{"compound": "Hf3ZrO8", "space_group": "I-42m", "system": "-1% biaxial strain in the (001) plane", "method": "PBE", "orientationally averaged effective hole mass (harmonic average) [mₑ]": 1.250, "E_strain [meV atom⁻¹]": 4.215, "average of the two in-plane principal stresses (tension taken as positive) [GPa]": -5.731}
{"compound": "rhombohedral NbVC2", "space_group": "#160", "method": "PET-OMAD-S (machine-learned potential)", "C44 [GPa]": 54.55, "ν (Hill average)": 0.371, "longitudinal sound speed in the polycrystalline material [km s⁻¹]": 7.085, "transverse acoustic velocity vT in polycrystalline form [km s⁻¹]": 3.204, "θD from elastic constants [K]": 463.6}
{"compound": "rhombohedral ordered PbTe0.5S0.5", "space_group": "#166", "system": "-1.5% biaxial strain in the (0001) plane", "method": "PET-OMat-S (machine-learned potential)", "lowest zone-center optical phonon frequency (negative if imaginary) [1/cm]": 21.06}
{"compound": "cubic FeBiO3", "space_group": "#221", "method": "LAK", "remark": "doubtful: it includes the strain energy of another functional's geometry", "heat of formation [eV atom⁻¹]": -1.30}
{"compound": "LaFe10Ga3", "space_group": "Fmm2", "method": "PBE", "magnetization M [μB/atom]": 1.47}
{"compound": "tetragonal Fe2Ni4GeSi", "space_group": "#123", "system": "+1% biaxial strain in the (001) plane", "method": "PET-OMat-S (machine-learned potential)", "average volume per atom [Å^3/atom]": 11.5}
{"compound": "cubic perovskite KMgF3", "space_group": "#221", "system": "+3.6% biaxial strain in the (001) plane", "method": "PBEsol+D3(BJ)", "εs": 8.0, "lab value": "unstrained KMgF3 (Pm-3m): static permittivity 5.39 (single crystal, infrared reflectivity at room temperature)"}
{"compound": "tetragonal Pb2FeTaO6", "space_group": "#123", "system": "-2% biaxial strain in the (100) plane", "method": "MACE-MPA-0 (machine-learned potential)", "E_strain [meV atom⁻¹]": 10.47, "average of the two in-plane principal stresses (tension taken as positive) [GPa]": -6.532}
{"compound": "rhombohedral GaBAs2", "space_group": "#160", "method": "SevenNet-l3i5 (machine-learned potential)", "remark": "without LO-TO splitting", "ω_max(Γ) [1/cm]": 547}
{"compound": "rhombohedral ScLaBiFeO6", "space_group": "#146", "system": "+1.6% biaxial strain in the (0001) plane", "method": "mBJ", "magnetization M [μB/atom]": 0.50}
{"compound": "MgZnO2", "space_group": "P4/mmm", "system": "-3% uniaxial strain along [100]", "method": "PBEsol", "lattice constant c [Å]": 4.285, "calculated density [g/cm^3]": 5.362, "⟨dNN⟩ [Å]": 2.098, "min. Mg–1NN distance [Å]": 2.098, "longest Mg–neighbour distance in the first coordination sphere [Å]": 2.142, "average Poisson strain [%]": 0.785}
{"compound": "hexagonal NiCu2Sn", "space_group": "#187", "method": "LDA", "density of states N(E) averaged over approximately EF ± 0.2 eV [states/eV per atom]": 0.571, "average Fermi velocity [10⁵ m/s]": 5.896}